First-principles data

| crystal | space group | case | functional | computed band gap [eV] | observed |
|---|---|---|---|---|---|
| SbIBr2Cl8 | P-1 | - | HSE06 hybrid DFT | 2.61 | - |
| LiCoCl<sub>4</sub> | P2/c, no. 13 | - | HSE06 hybrid DFT | 2.72 | - |
| CsCuF<sub>3</sub> | I4/mcm, no. 140 | - | r²SCAN+rVV10 | 1.85 | - |
| CdSnSeBr<sub>2</sub> | Pnma, no. 62 | - | HSE06 hybrid DFT | 2.14 | - |
| (C<sub>4</sub>H<sub>6</sub>O<sub>2</sub>)(Br<sub>2</sub>) | P-1, no. 2 | - | r²SCAN+D4 | 2.16 | - |
| rock-salt YN | - | - | HSE06 hybrid DFT | 1.10 | band gap = 1.5 eV |
| ZrSe<sub>3</sub> | P2<sub>1</sub>/m, no. 11 | - | HSE06 hybrid DFT | 1.03 | optical gap = 1.2 eV (ZrSe3 type, optical absorption) |
| Na<sub>2</sub>RuO<sub>3</sub> | C2/m, no. 12 | - | r2SCAN meta-GGA | 0.65 | - |
| rock-salt KCl | - | - | HSE06 hybrid DFT | 6.60 | band gap = 8.4 eV (rocksalt) |
| KInSn2S6 | Cm | - | HSE06 hybrid DFT | 2.59 | KInSn2S6 (layered SnS2-derived, trigonal, R-3m): band gap = 2.17 eV (powder, 300 K, UV-Vis diffuse reflectance) |
| MoTe | P63/m | - | HSE06 hybrid DFT | 0.00 | - |
| Pb<sub>2</sub>MgF<sub>6</sub> | P3m1, no. 156 | - | HSE06 hybrid DFT | 6.17 | - |
| Ca<sub>3</sub>LaAs<sub>3</sub> | R3c, no. 161 | - | HSE06 hybrid DFT | 1.06 | - |
| CdCN<sub>2</sub> | R-3m, no. 166 | - | an optimally tuned hybrid with spin-orbit coupling | 4.37 | - |
| BaMoO<sub>4</sub> | Pnma, no. 62 | spin-unpolarized | HSE06 hybrid DFT | 6.10 | BaMoO4 (scheelite, I41/a): optical gap = 4.5 eV (powder, ball-milled 5 h at 500 rpm, crystallite size 24 nm, UV-Vis absorption) |
| RbAlAsH | P3m1, no. 156 | - | HSE06 hybrid DFT | 2.87 | - |
| Hg<sub>3</sub>ZnTe<sub>2</sub>Cl<sub>4</sub> | P6<sub>3</sub>mc, no. 186 | - | HSE06 hybrid DFT | 4.02 | - |
| Y2CdO4 | Fd-3m | - | HSE06 hybrid DFT | 4.11 | - |
| Na<sub>5</sub>AuBi<sub>2</sub> | I4/mcm, no. 140 | - | HSE06 hybrid DFT | 0.00 | - |
| CaCu<sub>2</sub>S<sub>2</sub> | P-3m1, no. 164 | - | HSE06 hybrid DFT | 2.42 | - |
| MgHf<sub>3</sub>H<sub>8</sub> | Pm-3m, no. 221 | - | HSE06 hybrid DFT | 0.00 | - |
| stronalsite (Na<sub>2</sub>SrAl<sub>4</sub>Si<sub>4</sub>O<sub>16</sub>) | - | - | DD-r²SCANH with spin-orbit coupling | 9.13 | - |
| Tl<sub>3</sub>NbS<sub>4</sub> | P-43m, no. 215 | - | HSEsol | 3.89 | Tl3NbS4 (I-43m): band gap = 2.58 eV |
| Hf<sub>2</sub>TiCo<sub>3</sub>As<sub>3</sub> | P3m1, no. 156 | - | r2SCAN meta-GGA | 1.46 | - |
| MgZnS<sub>2</sub> | R-3m, no. 166 | - | HSEsol | 2.20 | - |
| Na<sub>2</sub>PtS<sub>3</sub> | C2/m, no. 12 | - | HSE06 hybrid DFT | 2.04 | - |
| Cu3PSeS3 | P21 | - | DD-r²SCANH with spin-orbit coupling | 1.81 | Cu3PSeS3 (Pmn21): band gap = 2.06 eV (photoelectrochemical analysis) |
| TaOF<sub>3</sub> | I4/m, no. 87 | - | HSE06 hybrid DFT | 4.63 | - |
| MnFeCoSi<sub>6</sub> | Pmm2, no. 25 | - | r2SCAN meta-GGA | 0.00 | - |
| NH<sub>4</sub>N<sub>5</sub>S<sub>4</sub>O | C2/m, no. 12 | - | r²SCAN+D4 | 2.43 | - |
| KAsO<sub>3</sub> | I4<sub>1</sub>32, no. 214 | - | HSE06 hybrid DFT | 4.87 | - |
| LaNiO<sub>3</sub> | C2/m, no. 12 | - | r²SCAN+rVV10 | 0.29 | LaNiO3 (R-3c): band gap = 0 eV (a metal, no gap) |